Computed values

## hexagonal VWC₂ (P-6m2, #187)
LDA results
computed Eg: 0.00 eV

## 3C-silicon carbide (F-43m, #216), +3% biaxial strain in the (110) plane, other dimensions held
GW (G0W0 from PBEsol) results
computed Eg: 2.03 eV
expt.: unstrained SiC (3C, F-43m): band gap = 2.2 eV (bulk)

## tetragonal AlRhRuNb (P4mm, #99)
rSCAN results
computed Eg: 0.00 eV

## trigonal AlInN₂ (P3m1, #156), -1.6% biaxial strain in the (0001) plane
AM05 results
computed Eg: 0.95 eV
expt.: Al0.5In0.5N (alloy, wurtzite, P63mc): optical gap = 2.56 eV (film, sputtered on sapphire, degenerate n-type 10^20-10^21 cm-3, Burstein-Moss shifted)

## hexagonal VWN₂ (P-6m2, #187)
RPBE results
computed Eg: 0.00 eV

## tetragonal SnSi₃ (P-4m2, #115)
r²SCAN results
computed Eg: 0.42 eV

## B3 aluminum arsenide, -2% biaxial strain in the (111) plane
PBEsol results
computed Eg: 1.16 eV
expt.: unstrained AlAs (F-43m): band gap = 2.17 eV (indirect, approximate)

## tetragonal AlInP₂ (P-4m2, #115)
HSE06 results
computed Eg: 2.29 eV
expt.: Al0.5In0.5P (alloy, F-43m): smallest direct gap = 2.61 eV (film, 6e+17 carriers per cm³, p-type cladding layer in laser structure, photoreflectance)

## hexagonal palladium monotelluride, +0.75% biaxial strain in the (0001) plane
PBE results
computed Eg: 0.00 eV
expt.: unstrained PdTe (NiAs type, P63/mmc): band gap = 0 eV (a metal, no gap)

## zinc-blende CdTe (F-43m)
PBE0@PBE results
computed Eg: 2.16 eV
expt.: band gap = 1.44 eV (β, 300 K)

## rock-salt RbBr (Fm-3m)
r2SCAN0 results
computed Eg: 6.59 eV
expt.: band gap = 7.7 eV (single crystal)

## marcasite-type iron diselenide (Pnnm, #58), -2.4% biaxial strain in the (100) plane
WC results
computed Eg: 0.20 eV
expt.: unstrained FeSe2 (Pnnm): band gap = 0.9 eV

## tetragonal Ga₂Ti (I4/mmm, #139), on the lattice of TiAl2
r²SCAN results
computed Eg: 0.00 eV

## zinc-blende CdS (F-43m)
GLLB-SC results
computed Eg: 2.36 eV
expt.: band gap = 2.5 eV

## α-MgH2 (P42/mnm)
GW (G0W0 from PBE) results
computed Eg: 5.65 eV

## cubic Cd₃ZnTe₄ (P-43m, #215)
r2SCAN0 results
computed Eg: 2.70 eV

## zinc-blende InP (F-43m)
GW (G0W0 from PBE) results
computed Eg: 1.17 eV
expt.: band gap = 1.34 eV (zincblende, 300 K, direct)

## cubic In₂IrLi (Fm-3m, #225)
BLYP results
computed Eg: 0.00 eV

## rocksalt calcium selenide, +3% uniaxial strain along [001], other dimensions held
mBJ results
computed Eg: 2.86 eV
expt.: unstrained CaSe (NaCl type, Fm-3m): band gap = 3.85 eV (single crystal, 2 K, indirect, X conduction band to Gamma valence band)

## trigonal AlGaN₂ (P3m1, #156)
HSE06@PBE results
computed Eg: 4.20 eV

## tetragonal Al₃NiPtIr (P4mm, #99)
WC results
computed Eg: 0.00 eV

## delta′-niobium nitride, +1% biaxial strain in the (0001) plane
PBEsol results
computed Eg: 0.00 eV
expt.: unstrained NbN (δ, cubic, Fm-3m): band gap = 0 eV (a metal, no gap)

## rhombohedral germanium telluride, -1.2% biaxial strain in the (0001) plane
B3PW91 results
computed Eg: 1.06 eV
expt.: unstrained GeTe (R3m): optical gap = 0.5 eV

## NbC (P-6m2), on the lattice of MoC
PBEsol results
computed Eg: 0.00 eV
expt.: unstrained NbC (phase not stated): band gap = 0 eV (a metal, no gap)

## D022 TaNi3 (I4/mmm)
WC results
computed Eg: 0.00 eV

## ZnO (F-43m), +2% uniaxial strain along [001]
PBE0@PBE results
computed Eg: 3.15 eV
expt.: unstrained ZnO (zinc blende, F-43m): band gap = 3.27 eV

## wurtzite zinc sulfide (P6₃mc, #186), +1.6% biaxial strain in the (0001) plane, other dimensions held
r²SCAN results
computed Eg: 2.71 eV
expt.: unstrained ZnS (2H, P63mc): band gap = 3.91 eV (2 K, gap at Gamma)

## antifluorite sodium sulfide (Fm-3m, #225), at 8 GPa
GW (G0W0 from PBE) results
computed Eg: 5.02 eV

## rhombohedral potassium niobate (R3m, #160)
HSE06@PBE results
computed Eg: 4.00 eV

## trigonal BAl₂N₃ (P-3m1, #164)
PBE0@PBE results
computed Eg: 4.91 eV

## cubic Nb₂Ta (Fd-3m, #227), on the lattice of TaV2
AM05 results
computed Eg: 0.00 eV

## tetragonal TaRb₃O₈ (I-42m, #121)
HSE06@PBE results
computed Eg: 5.56 eV